Calculations on inverse spinel nickel ferrite [Imma] with r2SCAN yield a cell length a of 5.886 Å, a cell length b of 5.885 Å and a lattice parameter c of 8.264 Å.

Calculations on C49 zirconium disilicide with r²SCAN0 (remark: perhaps far from converged in the k-mesh) yield an aggregate shear modulus of 111 GPa, a polycrystalline elastic modulus E of 263 GPa, an orientation-averaged Poisson's ratio of 0.188, a C11 of 263 GPa, a C12 of 84.1 GPa and a C13 of 97.5 GPa. Experiment gives it a Young's modulus of 259.97 GPa and a Poisson's ratio of 0.22.

Calculations on Cr3Si-type triniobium aluminide with BLYP yield a magnetic moment per atom of 0.00 μB per atom.

With vdW-DF2, we obtain for D8₈ Mn5Si3 a spin moment per Mn atom of 2.73 Bohr magnetons. Experiment gives it an ordered moment of 2.3 μB (for Mn, the largest of the sites' moments).